Within PET-MAD-S 1.6 (machine-learned potential), GaAl$_{2}$H$_{9}$ in P$\bar{3}$m1, #164 is found to have a formation energy of 0.09 eV/atom.
Within GGA-PBE, Ga$_{2}$AlSb$_{3}$ in Imm2, #44 is found to have a formation energy of -0.16 eV/atom.
HfZrTaS$_{6}$ in Cm, #8 was studied in PBE+D3(BJ), where its formation energy equals -1.50 eV/atom.
Sc$_{4}$InAl$_{2}$GaN$_{8}$ in P2/m, #10 was studied in rev-vdW-DF2 (remark: doubtful: it includes the strain energy of another functional's geometry), where its formation energy equals -1.30 eV/atom.
Na2ClBr in R-3m was studied in MS2 (remark: doubtful: it includes the strain energy of another functional's geometry), where its formation energy equals -1.82 eV/atom.
Within PET-MAD-S 1.6 (machine-learned potential), Cs$_{2}$HF in R$\bar{3}$m, #166 is found to have a formation energy of -1.56 eV/atom.
ordered GaAs$_{0.5}$Sb$_{0.5}$ in P3m1, #156 was studied in GGA-PBE, where its formation energy equals -0.21 eV/atom.
In2Al3AsSb4 in R3m was studied in GGA-PBE, where its formation energy equals -0.14 eV/atom.
Within PBEsol+D3(BJ), CdHgPCl in R3m, #160 (remark: doubtful: it includes the strain energy of another functional's geometry) is found to have a formation energy of -0.21 eV/atom.
CuInSnO$_{4}$ in Imma, #74 was studied in DFT-LDA, where its formation energy equals -1.36 eV/atom.
Within r2SCAN meta-GGA, scheelite-type silver perrhenate is found to have a formation energy of -1.41 eV/atom. When it is measured, the formation enthalpy is -736.4 kJ/mol, or -1.272 eV per atom.
HfNbCrN$_{3}$ in P3m1, #156 was studied in r2SCAN meta-GGA (remark: doubtful: it includes the strain energy of another functional's geometry), where its formation energy equals -1.14 eV/atom.